Simulation summary

rhombohedral La2NiCuO6 [R-3, No. 148] by PET-OMat-S (machine-learned potential) (remark: without LO-TO splitting) → top zone-centre optical mode 540 1/cm
rhombohedral AuAg4(10-11) slab [R-3m, No. 166], t_film = 9.9 Å by DFT-HSE06 → vacuum work function 4.26 eV
cubic PdPS [P2_13, No. 198] by DFT-HSE06 → calculated VBM–CBM gap 0.00 eV; vs experiment: PdPS (Pbcn): band gap 1.45 eV
trigonal Fe2Co [P-3m1, No. 164] by DFT-r2SCAN → net magnetic moment μ 2.40 μ_B/atom
orthorhombic Ba2CuO3 [Immm, No. 71], point defect Ta_Cu, 1 of 5 replaced by vdW-DF3-opt2 (remark: doubtful: it includes the strain energy of another functional's geometry) → substitution energy -3.69 eV
monoclinic BiSbSe2Te [P2_1/m, No. 11], sheet, 1L nanosheet by HSE06+D3 → calculated VBM–CBM gap 1.42 eV; vs experiment: bulk BiSbSe2Te (tetradymite solid solution, R-3m): band gap 0.3 eV (77 K, scanning tunneling spectroscopy)
orthorhombic NbCoGe(001) slab [Pnma, No. 62], t_film = 14.2 Å by vdW-DF3-opt2 → vacuum work function 4.30 eV
rhombohedral Zn3Al2Te6 [R3, No. 146] by DFT-r2SCAN → conduction-band effective mass 0.17 m_e
tetragonal Fe3Ni4Ga [I4/mmm, No. 139] by DFT-PBEsol (remark: without LO-TO splitting) → top zone-centre optical mode 293 1/cm
Fe6GaGe [P-6m2], neutral Fe vacancy (site 1 of 2), 24-atom cell by DFT-PBEsol → mean density of states in a window of roughly ±0.4 eV centred on E_F 0.831 states/eV per atom, DOS spin polarization near E_F -17.65 %, total magnetic moment per cell 35.39 μ_B, largest atomic spin magnetic moment 2.201 μ_B
trigonal CdZn2Se2Te [P3m1, No. 156] by DFT-PBEsol → elastic stiffness constant C13 34.97 GPa, elastic stiffness constant C33 99.01 GPa, elastic stiffness constant C44 18.13 GPa, Hill-averaged Poisson ratio 0.326, longitudinal wave velocity of the polycrystalline aggregate 3.843 km/s, transverse wave speed c_T in a polycrystalline solid 1.953 km/s
hexagonal-diamond Ge [P6_3/mmc, No. 194], point defect B_Ge, 1 of 48 replaced by DFT-r2SCAN → unit cell dimension a 3.964 Å, length of lattice vector c 6.556 Å, average of the 4 shortest interatomic distances from the doping site 2.142 Å, volume change per atom -2.091 %
tetragonal MgCd4S3Te2 [I-4m2, No. 119], neutral point defect V_Cd (next to 4 S), cell size N_atoms = 30 by DFT-r2SCAN → calculated largest energy gap near the Fermi level 1.720 eV, calculated electronic gap between occupied and empty levels 0.000 eV
tetragonal PdS by r2SCAN0 → calculated largest energy gap near the Fermi level 1.646 eV, calculated electronic gap between occupied and empty levels 1.646 eV; vs experiment: optical gap 1.6 eV (at an unstated temperature)
monoclinic In3GaTe2Se2 [Pm, No. 6], sheet, 2-layer slab by DFT (LDA) (remark: doubtful) → electron affinity (EA) 4.84 eV
cubic Ba2EuReO6(110) slab [Fm-3m, No. 225], t_film = 8.9 Å by DFT-PBEsol (remark: not the ground state) → vacuum work function 2.98 eV
tetragonal TiV3(100) slab [P4/nmm, No. 129], t_film = 8.9 Å by DFT-PBEsol → surface formation energy 2.40 J m⁻²
TiAl2 [I41/amd], (001) surface, 12.1 Å film by DFT (LDA) → mean density of states in a window of roughly ±0.2 eV centred on E_F 0.490 states/eV per atom
VPO4F [C2/c] by r2SCAN+D3(BJ) → largest atomic spin magnetic moment 0.872 μ_B
VIr5 [Cmmm], (100) surface, 7.6 Å film by vdW-DF-C09 (remark: doubtful: it includes the strain energy of another functional's geometry) → surface formation energy 3.99 J m⁻²
monoclinic Ba2Ta2O7 [C2/m, No. 12] by DFT-PBEsol → bulk modulus 56 GPa
orthorhombic Ca2Ni2GaC [Immm, No. 71] by MACE-MPA-0 (machine-learned potential) (remark: without LO-TO splitting) → top zone-centre optical mode 799 1/cm
tetragonal Ca3CuN2O [P4/mmm, No. 123] by DFT-r2SCAN → formation energy -1.41 eV/atom
monoclinic Zn2Si2PSb3 [C2, No. 5] by PBEsol+SOC → calculated VBM–CBM gap 0.47 eV
orthorhombic Sr2MgCu3As4 [C222, No. 21] by MGGAC → mean density of states in a window of roughly ±0.4 eV centred on E_F 0.123 states/eV per atom
Ti4Ag5Au [Amm2] by DFT-r2SCAN → net magnetic moment μ 0.41 μ_B/atom
orthorhombic Y5Ge3 [Fmmm, No. 69], point defect In_Ge (9-fold site), 1 of 12 replaced by PET-OMat-S (machine-learned potential) → substitution energy 1.28 eV
tetragonal TaRh2Zn(100) slab [I4/mmm, No. 139], t_film = 6.1 Å by DFT-HSE06 → vacuum work function 4.50 eV
PtZnIn [F-43m], (110) surface, 6.5 Å film by HSE12s+SOC → vacuum work function 4.22 eV
monoclinic Y3Pt2Ni [P2_1/m, No. 11] by r2SCAN+rVV10 → mean density of states in a window of roughly ±0.4 eV centred on E_F 0.618 states/eV per atom
akimotoite (MgSiO3), point defect Ir_Si, 1 of 14 replaced by r2SCAN+D3(BJ) (remark: doubtful: the run may have ended in a false, metastable or unconverged electronic or spin state) → substitution energy 7.84 eV
In2SiO5 [P-1] by DFT-r2SCAN → formation energy -2.27 eV/atom